First-principles data

DFT (r2SCAN) predicts that Cl4CsGd in P-1 has a volume of 31 Å³/atom.

DFT (r2SCAN) predicts that Ni3In7 in Im-3m has a formation energy per atom of -0.2 eV atom⁻¹. In the lab, it shows a formation enthalpy of -176.9 kJ/mol, or -0.1833 eV/atom (298.15 K, experimental value quoted from Schmid).